## La3Cu2Zn7 [R-3m]
r²SCAN results
V/N: 18.9 A^3/atom

## tetragonal InMg4Sr5 [P4/mmm]
r²SCAN results
V/N: 36.2 A^3/atom

## monoclinic Mg4MnSe5 [Cm]
r2SCAN+rVV10 results
V/N: 25.8 A^3/atom

## cubic IrMgRhTi [F-43m]
r²SCAN results
V/N: 14.5 A^3/atom

## Rb2Sn3Br8 [C2/m]
r2SCAN+rVV10 results
V/N: 38.3 A^3/atom

## triclinic C17H10AgF5N4O2 [P-1]
r2SCAN+rVV10 results
V/N: 10.2 A^3/atom

## monoclinic Br5In2Sc [C2/c]
r2SCAN+rVV10 results
V/N: 30.5 A^3/atom

## tetragonal BaZnCm2S5 [I4/mcm]
r²SCAN results
V/N: 23.0 A^3/atom

## orthorhombic CoSi2 [Cmce]
r²SCAN results
V/N: 12.2 A^3/atom
experimental value: CoSi2 (Fm-3m): volume = 12.87 Å³/atom (diffraction)

## rhombohedral IrO8Rb3Sr3 [R-3m]
r²SCAN results
V/N: 19.3 A^3/atom

## tetragonal Mn2NbPt9 [P4/mmm]
r²SCAN results
V/N: 15.2 A^3/atom

## rhombohedral B2GeO6V [R-3]
r2SCAN+U results
V/N: 9.0 A^3/atom

## Ta2Nb5Ni6 [R-3m]
r²SCAN results
V/N: 14.3 A^3/atom

## monoclinic B8CrV11 [P2/m]
r²SCAN results
V/N: 9.7 A^3/atom

## monoclinic La4SbSnTe2 [P2/m]
r2SCAN+rVV10 results
V/N: 34.6 A^3/atom

## LaCeRu2Sn2 [Cm]
r²SCAN results
V/N: 23.6 A^3/atom

## orthorhombic CrW2 [Cmcm]
r²SCAN results
V/N: 14.5 A^3/atom

## rhombohedral Au15Ca2Pd2 [R-3m]
r²SCAN results
V/N: 19.3 A^3/atom

## orthorhombic Al6Ni5Pd [Cmmm]
r²SCAN results
V/N: 12.2 A^3/atom

## monoclinic Ga2PdY8 [C2/m]
r²SCAN results
V/N: 27.2 A^3/atom

## tetragonal Cl4CsH2Rb [I422]
r2SCAN+rVV10 results
V/N: 27.4 A^3/atom

## orthorhombic Ir5RhW2 [Amm2]
r²SCAN results
V/N: 14.4 A^3/atom

## trigonal CaCl2EuH2O2 [P3m1]
r²SCAN results
V/N: 16.9 A^3/atom

## RbRh3S5 [C2/m]
r²SCAN results
V/N: 19.4 A^3/atom